Simulation summary

As measured, BaSnO3 (Pm-3m) has a volume of 13.87 Å³/atom (diffraction). When barium tin oxide (space group R-3) is calculated with BLYP+D3, the average volume per atom is 17 Å³ per atom.

We ran GFN1-xTB (tight binding) on Pb4CdTe5 (space group I4/mmm) (+2% (001) biaxial strain) and found that its average volume per atom is 31 Å³ per atom.

When ordered Ba0.8Ca0.2O (space group I4/m) is calculated with HSE06, the average volume per atom is 20 Å³ per atom.

When NbRu3 (space group P63/mmc) is calculated with r2SCAN, the average volume per atom is 15 Å³ per atom.

When SrCuSi2 (space group Cmcm) is calculated with r2SCAN, the average volume per atom is 19 Å³ per atom.

We ran MEAM (force field) on Mn4Fe4Ni (space group I4/mmm) and found that its average volume per atom is 12 Å³ per atom.

When Rb2AgLuF6 (space group Fm-3m) is calculated with PET-MAD-S 1.6 (machine-learned potential), the average volume per atom is 18 Å³ per atom.

As measured, TiTe2 (P-3m1) has a volume of 26.76 Å³/atom (diffraction). We ran rev-vdW-DF2 on titanium ditelluride (space group Pa-3) and found that its average volume per atom is 26 Å³ per atom.

We ran r2SCAN on BaAg4Se3 (space group Cmcm) and found that its average volume per atom is 24 Å³ per atom.

We ran MACE-MPA-0 (machine-learned potential) on MoAu5 (space group P-62m) (-1% (0001) biaxial strain) and found that its average volume per atom is 17 Å³ per atom.

Experimentally, unstrained PbTiO3 (I4/m) has a volume of 14.65 Å³/atom (293 K, diffraction). We ran PBEsol on pre-perovskite PTO ([001] axis strained uniaxially by -1.2%) and found that its average volume per atom is 14 Å³ per atom.

We ran r2SCAN on La2Ga2In2O (space group I4/mmm) and found that its average volume per atom is 25 Å³ per atom.

When ordered AlP0.125As0.375Sb0.5 (space group C2) ([010] axis strained uniaxially by +1.5%) is calculated with PBEsol, the average volume per atom is 26 Å³ per atom.

In the lab, CsPbI3 (Pnma) shows a volume of 47.46 Å³/atom (295 K, diffraction). When black orthorhombic cesium lead triiodide is calculated with HSE06, the average volume per atom is 47 Å³ per atom.

We ran r²SCAN+D4 on ZnAs2Te (space group R3m) (+0.5% (0001) biaxial strain) and found that its average volume per atom is 25 Å³ per atom.

When Li3UO4 (space group Pmmm) is calculated with SevenNet-l3i5 (machine-learned potential), the average volume per atom is 12 Å³ per atom.